DFT results

| Compound | Space group | System | measured | Theory | Remark | Volume [Å3/atom] |
|---|---|---|---|---|---|---|
| Mg₅S₃SeTe | Imm2, no. 44 | - | - | PET-OMat-S+D3(BJ) (machine-learned potential) | - | 24.8 |
| HfTiVN₃ | P3m1, no. 156 | - | - | SevenNet-l3i5 (machine-learned potential) | - | 9.9 |
| Sc₄RuZnGa₂ | R3̄m, no. 166 | under uniaxial strain of -2.25% in the [0001] direction | - | PET-OMAD-S (machine-learned potential) | - | 17.2 |
| AuZn₃ | Pm3̄m, no. 221 | - | AuZn3 (Pm-3n): volume 15.43 Å³/atom (diffraction) | PW91 | - | 14.9 |
| MoWSe4 | P-6m2 | - | - | rev-vdW-DF2 | - | 20.6 |
| In3GaTeSe3 | P3m1 | - | - | PBE+D3(BJ) | - | 29.4 |
| wolframite NiWO₄ | - | (100)-plane biaxial strain: -3% | unstrained NiWO4 (P2/c): volume 10.65 Å³/atom (diffraction) | PET-OMat-S (machine-learned potential) | - | 10.9 |
| CaNi4O8 | R-3m | -3.6% biaxial strain in the (0001) plane | - | DFT (PBE) | - | 11.7 |
| Al₄P₃As | Amm2, no. 38 | (001)-plane biaxial strain: +1% | - | DFT (PBE) | - | 21.7 |
| GdV₂Ge₂ | I4/mmm, no. 139 | - | - | PET-OMat-S (machine-learned potential) | - | 17.7 |
| SnWO₅ | Pm, no. 6 | under uniaxial strain of -1.2% in the [001] direction | - | DFT (PBE) | - | 13.9 |
| SnO | Pmn2₁, no. 31 | - | SnO (P4/nmm): volume 17.48 Å³/atom (diffraction) | optB86b-vdW | doubtful | 18.3 |
| Sr₂NdMn₃O₉ | C2/c, no. 15 | - | - | PBE+U | - | 11.7 |
| Al2PAs | C2 | - | - | GFN1-xTB (tight binding) | - | 21.5 |
| LuNi₂B₂C | I4/mmm, no. 139 | at 6 GPa | - | DFT (PBE) | - | 10.3 |
| TiAs | P63/mmc | started as P63/mmc | - | r2SCAN meta-GGA | - | 17.3 |